Calculated properties

At the PET-OMat-S+D3(BJ) (machine-learned potential) level, ordered Mg0.2Cd0.2Zn0.6O (space group R3m) shows a volume of 13 Å³ per atom.

According to r2SCAN, CuHfPdPt (space group Pmmm) has a volume of 15 Å³ per atom.

At the HSE06 level, CNNbTi (space group R3m) shows a volume of 10 Å³ per atom.

According to r2SCAN, AgAlCd2Se4 (space group I-42m) has a volume of 27 Å³ per atom.

Measurements on unstrained LaInO3 (Pnma) find a volume of 13.97 Å³/atom (295 K, diffraction). According to AM05, orthorhombic perovskite lanthanum indate (under uniaxial strain of -2.25% in the [100] direction) has a volume of 14 Å³ per atom.

At the PBEsol level, LaPdSn (space group P-62m) (under uniaxial strain of +4.5% in the [11-20] direction) shows a volume of 24 Å³ per atom.

At the PBEsol level, Ba2O9SrZr3 (space group P63/mmc) shows a volume of 15 Å³ per atom.

According to PET-MAD-S 1.6 (machine-learned potential), InAl2N3 (space group P-3m1) (at 3 GPa) has a volume of 10 Å³ per atom.

Experiment gives unstrained AuSn (P63/mmc) a volume of 22.35 Å³/atom (diffraction). According to SevenNet-l3i5 (machine-learned potential), δ-AuSn (space group P63/mmc) (under uniaxial strain of +3% in the [1-100] direction) has a volume of 24 Å³ per atom.

According to PET-OMAD-S (machine-learned potential), IrPtW2 (space group P4/mmm) has a volume of 15 Å³ per atom.

According to LDA, ThCr2Si2-type As2BaRu2 has a volume of 20 Å³ per atom.

At the LDA level, NPS2Y4 (space group P2/m) shows a volume of 19 Å³ per atom.

At the HSE06 level, AlCaCoSr (space group Cm) shows a volume of 29 Å³ per atom.

According to rev-vdW-DF2, S2V3 (space group I4/mmm) has a volume of 15 Å³ per atom.

At the r2SCAN+rVV10 level, Co2MgTa (space group P4/mmm) shows a volume of 14 Å³ per atom.

According to r2SCAN, Al3BP4 (space group Pmm2) has a volume of 18 Å³ per atom.

Experiment gives CuPt7 (Fm-3m) a volume of 14.77 Å³/atom (diffraction). At the PBEsol level, CuPt7 (space group Fm-3m) shows a volume of 15 Å³ per atom.

According to PET-MAD-S 1.6 (machine-learned potential), LiBiCl6 (space group P312) has a volume of 25 Å³ per atom.

According to GFN1-xTB (tight binding), ordered Si0.5Ge0.125Sn0.375 (space group P2) has a volume of 25 Å³ per atom.

According to PBEsol, Al4NiPdRu4 (space group Amm2) (under uniaxial strain of -1% in the [001] direction) has a volume of 13 Å³ per atom.

At the HSE06 level, ZnNiP (space group P4/nmm) shows a volume of 13 Å³ per atom.

According to PBEsol+D3(BJ), ordered MgS0.5Se0.5 (space group R-3m) has a volume of 18 Å³ per atom.

According to r2SCAN, ordered Ba0.5Ca0.5S (space group P63/mmc) has a volume of 28 Å³ per atom.

According to PET-OMat-S (machine-learned potential), RbLiTe (space group P4/nmm) has a volume of 33 Å³ per atom.

According to MACE-MPA-0 (machine-learned potential), NbPtRu2 (space group C2/m) has a volume of 15 Å³ per atom.

At the LDA level, AgZn5 (space group P4/mmm) shows a volume of 13 Å³ per atom.

At the PET-OMat-S (machine-learned potential) level, SrAuZn2Ge (space group I4mm) shows a volume of 21 Å³ per atom.

According to PBEsol, TiAl (space group Pmma) has a volume of 16 Å³ per atom.

As measured, Si (Ia-3) at ambient pressure has a volume of 18.26 Å³/atom (diffraction). At the HSE06 level, Si (space group Ia-3) (at 4.5 GPa) shows a volume of 17 Å³ per atom.

At the PET-OMat-S (machine-learned potential) level, AlC2RuZr4 (space group P-6m2) shows a volume of 17 Å³ per atom.

According to rVV10, Se6Ti2Zr (space group R-3) (under biaxial strain of +4.5% in the (0001) plane) has a volume of 25 Å³ per atom.

At the HSE06 level, Ba5SnS6 (space group C2/m) shows a volume of 32 Å³ per atom.